crystal	space group	system	theory	result	measured
tetragonal P₂S₈Zn₃	P4̄n2	-	an optimally tuned hybrid (PBE-based, with a spin-orbit correction)	theoretical energy difference ΔEg between the smallest direct and fundamental band gaps using the optimally tuned (OT) hybrid 0.00 eV	-
VAu4	I4/m	-	r²SCAN	magnetic moment per atom 0.00 μ_B/atom	saturation moment per atom 0.2013 μB (pulsed-field magnetization)
orthorhombic GaO₄Ta	Pnc2	titanium-on-gallium substitution (TiGa)	the study of a defect (r2SCAN, against HSE06's band edges)	E_f(defect) at EF = (EV + EC)/2 for the most favorable chemical potentials -0.91 eV	-
tetragonal BeGeSb₂	I4̄2d	(114) surface plane	r2SCAN+rVV10	E_surf 0.88 J/m²	-
tetragonal Hf₄N₅Nb	I4/m	(310) surface plane	RPBE	DFT-RPBE adsorption energy E_ads of O -1.41 eV	-
tetragonal Mo₄W₅	I4/mmm	(301) surface plane	r²SCAN	E_surf 3.31 J/m²	-
orthorhombic AsBa₂IS₃	Pnma	(201) surface plane	r2SCAN+rVV10	E_surf 0.40 J/m²	-
CaCu9Si2	I41/amd	(210) surface	learned potential, on a structure that it relaxed and DFT didn't	E_ads of CO (MLIP energy and geometry, no DFT relaxation) -0.69 eV	-